{"compound": "SnHfO4", "space_group": "Cmmm", "method": "GW (G₀W₀@PBE)", "theoretical electronic band gap [eV]": 3.98}
{"compound": "Ruddlesden-Popper Ba3Zr2S7", "space_group": "I4/mmm", "method": "DFT-PBEsol", "heat of formation [eV/atom]": -1.92}
{"compound": "MnGeN2", "space_group": "P3m1", "system": "-2% isotropic strain within the (0001) plane", "method": "DFT-PBE", "remark": "not the ground state", "out-of-plane strain normal to (0001) [%]": 0.886}
{"compound": "Ta4Co7Cu", "space_group": "C2/m", "system": "-1% biaxial strain in the (100) plane", "method": "DFT-PBE", "theoretical electronic band gap [eV]": 0.00}
{"compound": "CuGeO2", "space_group": "P4/nmm", "system": "under an applied pressure of 5 GPa", "method": "DFT (LDA)", "electronic DOS in a window of about ±0.2 eV centered on the Fermi energy [states/eV per atom]": 0.382}
{"compound": "Tm4LaFe10Si10", "space_group": "I4/mmm", "method": "DFT-PBE", "unit-cell parameter a [Å]": 3.958, "unit-cell edge length c [Å]": 47.82}
{"compound": "ordered Hf0.5Ti0.5S3", "system": "two-dimensional (2D) nanosheet", "method": "DFT-r2SCAN", "remark": "doubtful", "electron affinity (EA) [eV]": 5.19}
{"compound": "wurtzite ZnO", "space_group": "P63mc", "measured": "band gap 3.37 eV (powder, 10 K, photoluminescence)", "method": "GW (G₀W₀@PBE)", "theoretical electronic band gap [eV]": 1.81}
{"compound": "AgCu2Au", "space_group": "P3m1", "system": "-2.4% isotropic strain within the (10-10) plane", "method": "DFT (LDA)", "electronic DOS in a window of about ±0.2 eV centered on the Fermi energy [states/eV per atom]": 0.279, "avg. Fermi velocity vF [10⁵ m/s]": 11.66}
{"compound": "TlGeBrI2", "space_group": "Cm", "method": "MACE-MPA-0 (machine-learned potential)", "heat of formation [eV/atom]": -0.67}
{"compound": "TiTaAl6", "space_group": "Cmmm", "method": "DFT-PBEsol", "unit-cell parameter a [Å]": 5.401, "lattice parameter b [Å]": 8.549, "unit-cell edge length c [Å]": 5.403, "ρ [g/cm^3]": 5.201, "average nearest-neighbour interatomic distance [Å]": 2.696, "shortest center-to-vertex distance in the Ti coordination polyhedron [Å]": 2.700}
{"compound": "MgCo6Si4Ge2", "space_group": "P3m1", "system": "biaxially strained by +2% in the (0001) plane, cell otherwise fixed", "method": "optB86b-vdW", "theoretical electronic band gap [eV]": 0.00}
{"compound": "Sn3GeO8", "space_group": "I-42m", "system": "at 5 GPa", "method": "PBE0", "theoretical electronic band gap [eV]": 3.58}
{"compound": "L10 PtFe", "space_group": "P4/mmm", "measured": "net moment 1.7 μB/atom", "method": "PW91", "net spin moment [μ_B/atom]": 1.64}
{"compound": "MgBi", "space_group": "P-6m2", "system": "-1% biaxial strain in the (0001) plane", "method": "DFT-PBE", "theoretical electronic band gap [eV]": 0.00}
{"compound": "TaCo2", "space_group": "Fd-3m", "system": "+0.5% isotropic strain within the (111) plane", "method": "DFT-PBEsol", "remark": "doubtful", "avg. in-plane stress (+ = tension) [GPa]": 2.614}
{"compound": "Al2InGaTeSe3", "system": "sheet, -2% biaxial strain in its plane", "method": "PBE0@PBE", "theoretical direct band gap [eV]": 3.123}
{"compound": "In2SbCl", "space_group": "Pmn21", "system": "+2% uniaxial strain along [010], other dimensions held", "method": "HSE06@PBE", "theoretical direct band gap [eV]": 0.826}
{"compound": "Ni4SiPd3", "space_group": "Pm", "system": "non-spin-polarized", "method": "DFT (LDA)", "remark": "doubtful: it includes the strain energy of another functional's geometry", "ΔE relative to the ferromagnetic (FM) start [meV per Ni atom]": -0.34}
{"compound": "anatase TiO2", "space_group": "I4_1/amd", "system": "uniaxial [110] strain of -0.5%", "measured": "unstrained TiO2 (anatase, I41/amd): a = 3.784, c = 9.514 Å, density 3.84 g/cm³ (theoretical density)", "method": "DFT-PBE", "unit-cell parameter a [Å]": 3.797, "unit-cell edge length c [Å]": 9.736, "ρ [g/cm^3]": 3.780, "average nearest-neighbour interatomic distance [Å]": 1.946, "shortest center-to-vertex distance in the O coordination polyhedron [Å]": 1.946, "distance from O to its farthest first-shell neighbor [Å]": 2.007}
{"compound": "ZrGeO4", "space_group": "Pmn2_1", "method": "AM05", "reciprocal of the direction-averaged inverse hole effective mass [m₀]": 1.795}
{"compound": "Li2AgSb", "space_group": "Cmcm", "method": "DFT-PBE", "remark": "doubtful: the gap is so narrow that the bands may be inverted", "reciprocal of the direction-averaged inverse hole effective mass [m₀]": 0.139}
{"compound": "Zr2Al", "space_group": "I4/mcm", "system": "+1.6% isotropic strain within the (001) plane", "method": "DFT-PBE", "electronic DOS in a window of about ±0.2 eV centered on the Fermi energy [states/eV per atom]": 1.067}
{"compound": "InGaS3", "space_group": "C2/m", "system": "biaxially strained by +1% in the (001) plane, cell otherwise fixed", "method": "DFT-r2SCAN", "E_strained − E_unstrained [meV per atom]": 1.910, "avg. in-plane stress (+ = tension) [GPa]": 1.488}
{"compound": "B2Al3As4Sb", "space_group": "Cm", "method": "PET-OMat-S+D3(BJ) (machine-learned potential)", "Debye temperature from elastic wave velocities [K]": 348.9}
{"compound": "ZnSiO3", "space_group": "Ibam", "method": "HSE06@PBE", "theoretical direct band gap [eV]": 5.581}
{"compound": "ordered In0.5Ga0.5Se", "space_group": "P4/mmm", "system": "biaxially strained by +4.5% in the (001) plane, cell otherwise fixed", "method": "DFT-PBE", "theoretical electronic band gap [eV]": 0.00}
{"compound": "Mo3Ag", "space_group": "Pm-3m", "method": "DFT-PBEsol", "Debye temperature from elastic wave velocities [K]": 404.2}
{"compound": "rhombohedral graphite (C)", "space_group": "R-3m", "system": "biaxially strained by +1.5% in the (0001) plane, cell otherwise fixed", "method": "GFN1-xTB (tight binding)", "wavenumber of the lowest-lying optical phonon at the Brillouin zone centre (negative if imaginary) [cm^-1]": 779.0}
{"compound": "B2Te5", "space_group": "I4/m", "method": "DFT-PBE", "average electron effective mass [m₀]": 0.41}
{"compound": "ordered In0.5Sc0.5N", "space_group": "P3m1", "system": "using the InGaN2 cell parameters", "method": "PET-OMAD-S (machine-learned potential)", "second-order elastic constant C44 [GPa]": 23.24}
{"compound": "ZrPtSi", "space_group": "F-43m", "method": "GW (G₀W₀@PBE)", "theoretical electronic band gap [eV]": 1.64}